First-principles data

ErHPo [P-6m2]; HSE (remark: 4f levels left out); theoretical band-gap energy: 1.98 eV
Sr4IrO6 [R-3c]; HSE; theoretical band-gap energy: 1.41 eV
KAgTa<sub>2</sub>Si<sub>4</sub>O<sub>14</sub> [Pc]; HSE; theoretical band-gap energy: 5.47 eV
K<sub>6</sub>Na<sub>6</sub>WO<sub>6</sub> [R-3]; r²SCAN; theoretical band-gap energy: 0.00 eV
Pr<sub>2</sub>Fe<sub>2</sub>O<sub>3</sub>Te<sub>2</sub> [I4/mmm]; HSE (remark: 4f levels left out); theoretical band-gap energy: 2.23 eV
ZnBeTe<sub>2</sub> [P-4m2]; an optimally tuned hybrid with spin-orbit coupling; theoretical band-gap energy: 2.64 eV
Zr<sub>3</sub>SnO<sub>8</sub> [P-43m]; HSE; theoretical band-gap energy: 5.78 eV
Zn<sub>2</sub>InOF<sub>5</sub> [Pmn2<sub>1</sub>]; HSE; theoretical band-gap energy: 4.12 eV
Ag<sub>3</sub>B<sub>5</sub>O<sub>9</sub> [C2]; HSE; theoretical band-gap energy: 3.79 eV
BeTe [P63mc]; r²SCAN+rVV10; theoretical band-gap energy: 2.49 eV; vs experiment: BeTe (zinc blende, F-43m): band gap = 2.8 eV (300 K, indirect, optical reflection)
K4Cu3O2(BO3) [Pmmn]; r²SCAN+U; theoretical band-gap energy: 1.95 eV
Be<sub>2</sub>Ga<sub>4</sub>Sn<sub>2</sub>SiO<sub>14</sub> [P2<sub>1</sub>]; HSE; theoretical band-gap energy: 4.65 eV
Cs<sub>3</sub>(P<sub>2</sub>O<sub>2</sub>F<sub>10</sub>)(PF<sub>6</sub>) [P-1]; HSE; theoretical band-gap energy: 6.62 eV
Ga<sub>3</sub>OCl<sub>5</sub> [P2<sub>1</sub>/c]; HSE; theoretical band-gap energy: 5.05 eV
Cu<sub>2</sub>HfTe<sub>3</sub> [C2/m]; HSE; theoretical band-gap energy: 0.34 eV
stannite Ag2CdGeSe4 [I-42m]; HSEsol; theoretical band-gap energy: 0.81 eV
SrO<sub>2</sub> [Immm]; r²SCAN; theoretical band-gap energy: 2.70 eV
(SF<sub>3</sub>)(BF<sub>4</sub>) [Cmc2<sub>1</sub>]; HSE06+D3; theoretical band-gap energy: 7.79 eV
CuPd<sub>2</sub>O<sub>3</sub> [Cccm]; HSE; theoretical band-gap energy: 2.29 eV
Th<sub>3</sub>N<sub>4</sub> [I-43d]; TASK; theoretical band-gap energy: 2.57 eV; vs experiment: Th3N4 (R-3m): band gap = 1.7 eV
Li<sub>5</sub>Cu<sub>4</sub>V<sub>3</sub>S<sub>12</sub> [P222]; HSE; theoretical band-gap energy: 2.13 eV
Tl2SnSe2 [R-3m]; HSE; theoretical band-gap energy: 0.00 eV
Na<sub>4</sub>GaAlTa<sub>2</sub>O<sub>10</sub> [Pmc2<sub>1</sub>]; HSE; theoretical band-gap energy: 4.02 eV
Zn<sub>2</sub>Ge<sub>5</sub>N<sub>8</sub> [P2<sub>1</sub>/m]; r²SCAN; theoretical band-gap energy: 1.97 eV
LaSmO<sub>2</sub>Te [P3m1]; HSE (remark: 4f levels left out); theoretical band-gap energy: 1.83 eV
Cu<sub>2</sub>HgSnSe<sub>4</sub> [P-42m]; r²SCAN+rVV10; theoretical band-gap energy: 0.00 eV; vs experiment: Cu2HgSnSe4 (stannite, I-42m): band gap = 0.17 eV (300 K, direct)
SrThTa<sub>2</sub>O<sub>8</sub> [C2]; HSE; theoretical band-gap energy: 5.77 eV
CsInWO<sub>4</sub>Br<sub>2</sub> [C2/m]; HSE; theoretical band-gap energy: 4.45 eV
rhombohedral MoBO3 [#167]; PBE0; theoretical band-gap energy: 3.87 eV
ScAs [P6<sub>3</sub>/mmc]; HSE; theoretical band-gap energy: 0.00 eV; vs experiment: ScAs (Fm-3m): band gap = 0 eV (metallic, no gap)
Rb<sub>2</sub>MgI<sub>4</sub> [Pnma], NM calculation; r²SCAN+rVV10; theoretical band-gap energy: 4.10 eV
Ga<sub>2</sub>GeTe [I-42d]; HSE; theoretical band-gap energy: 1.13 eV